DFT results

Ga6N3P2As [P3m1] (biaxially strained by +2.4% in the (0001) plane) was studied in PET-OMat-S (machine-learned potential), where its atomic volume equals 17.1 Å3/atom.
As measured, unstrained AlCu (C2/m) has a volume of 14.03 Å³/atom (diffraction). Within EAM (force field), AlCu [P-6m2] (-1% [1-100] uniaxial strain) is found to have an atomic volume of 12.8 Å3/atom.
SrZnOsO4 [I4mm] was studied in r²SCAN, where its atomic volume equals 12.9 Å3/atom.
Within GGA-PBEsol, Ge3HfO8 [Immm] (-1.5% [010] uniaxial strain) is found to have an atomic volume of 10.1 Å3/atom.
Within GGA-PBEsol, ordered NbAs0.25P0.75 [Pmm2] is found to have an atomic volume of 15.9 Å3/atom.
In2AlAs2Sb [Imm2] (+1.2% uniaxial strain along [001]) was studied in PET-OMAD-S (machine-learned potential), where its atomic volume equals 28.5 Å3/atom.
Within MACE-MPA-0 (machine-learned potential), AuCu3Sn4 [P2/m] (biaxially strained by +0.5% in the (001) plane) is found to have an atomic volume of 20.6 Å3/atom.
Within GGA-PBEsol, HfZr2N3 [Cmcm] (biaxially strained by -3% in the (001) plane) is found to have an atomic volume of 11.1 Å3/atom.